Simulation summary

Within RPBE, cubic UO$_2$ [Fm$\bar{3}$m] is found to have a bulk modulus K of 186 GPa. When it is measured, the bulk modulus is 205.98 GPa (fluorite, 296 K, isothermal, from single-crystal constants, ultrasonic pulse).
hauerite (MnS2) [Pa-3] was studied in HSEsol, where its bulk modulus K equals 72 GPa. In the lab, it shows a bulk modulus of 76 GPa (hauerite, static compression).
B2 TiCo [Pm$\bar{3}$m] was studied in BLYP, where its bulk modulus K equals 154 GPa. Measurements on TiCo (Pm-3m) find a bulk modulus of 154 GPa.
Within HSE06+D3, cubic Laves phase GdAl$_2$ is found to have a bulk modulus K of 90 GPa. Experiment gives it a bulk modulus of 80 GPa.
3C-SiC was studied in PBE0, where its bulk modulus K equals 233 GPa. When it is measured, the bulk modulus is 225 GPa (cubic).
NaCl-type CaSe was studied in PBE0, where its bulk modulus K equals 50 GPa. As measured, it has a bulk modulus of 51 GPa (equation of state).
Within r2SCAN, Reuss's bound, as under hydrostatic pressure, NiSO4·H2O [C2/c] is found to have a bulk modulus K of 65 GPa. When it is measured, the bulk modulus is 63.4 GPa (single crystal, single-crystal XRD in a diamond-anvil cell to 2.3 GPa).
Within GGA-PBEsol, tetragonal YNi$_2$B$_2$C [I4/mmm] is found to have a bulk modulus K of 200 GPa. Experimentally, it has a bulk modulus of 180 GPa (body-centred tetragonal borocarbide, single crystal, resonant ultrasound spectroscopy).
cubic ZrB$_{12}$ [Fm$\bar{3}$m] was studied in GGA-PBEsol, where its bulk modulus K equals 241 GPa. Experiment gives it a bulk modulus of 234 GPa (from elastic constants measured at low temperature).
cubic PbF$_2$ [Fm$\bar{3}$m] was studied in vdW-DF2, where its bulk modulus K equals 65 GPa. As measured, it has a bulk modulus of 61 GPa (fluorite).
Within rev-vdW-DF2, Ba$_2$YCu$_4$O$_8$ (Y124) is found to have a bulk modulus K of 116 GPa. Experiment gives it a bulk modulus of 106 GPa (Birch equation fit to low-pressure data, with B'=39, neutron diffraction under pressure).
cubic BaSnO$_3$ (structure from r2SCAN relaxation) was studied in RPA, where its bulk modulus K equals 166 GPa. Experiment gives it a bulk modulus of 176 GPa (cubic perovskite, powder, 300 K, high-pressure synchrotron x-ray diffraction).